{"formula": "Ba₂B₁₀O₁₇", "sg": "P-1", "xc": "AM05", "remark": "it relaxed far from the starting structure", "unit-cell parameter a [Å]": 6.763, "unit cell dimension b [Å]": 10.063, "unit cell dimension c [Å]": 10.229, "angle between the b and c axes [°]": 75.12, "β [°]": 82.50, "unit cell angle ∠(a, b) [°]": 72.22}
{"formula": "NiCr₂O₄", "sg": "Fd-3m", "xc": "r²SCAN+rVV10", "orientation-averaged shear modulus G [GPa]": 63.2, "E (polycrystalline average) [GPa]": 171, "Poisson's ratio of a randomly oriented polycrystal": 0.352}
{"formula": "RbAg2SbS4", "sg": "P3221", "xc": "r2SCAN", "E_f [eV atom⁻¹]": -0.50}
{"formula": "NaClO3", "sg": "P213", "experiment": "volume = 14.12 Å³/atom (diffraction)", "xc": "PET-OMat (a learned potential that was trained on PBE), at its own relaxed structure and not DFT's", "mean atomic volume [Å^3/atom]": 14.9}
{"formula": "wolframite-type MnMoO₄", "experiment": "MnMoO4 (C2/m): volume = 14.23 Å³/atom (diffraction)", "xc": "BLYP", "mean atomic volume [Å^3/atom]": 11.7}
{"formula": "GdN", "sg": "Fm-3m", "experiment": "GdN (Fm-3m): ordered moment = 7 μB (film, 79.4 nm, for Gd, SQUID saturation magnetisation)", "xc": "vdW-DF2", "spin moment per Gd atom [Bohr magnetons]": 6.84}
{"formula": "ZrCl₄", "sg": "P2/c", "experiment": "formation enthalpy = -231.9 kcal/mol (298 K)", "xc": "BEEF-vdW, with its ensemble's spread", "E_f [eV atom⁻¹]": -1.97}
{"formula": "Na₂Ti₆O₁₃", "sg": "C2/m", "experiment": "band gap = 3.5 eV (powder)", "xc": "HSEsol", "calculated band gap Eg [eV]": 4.74}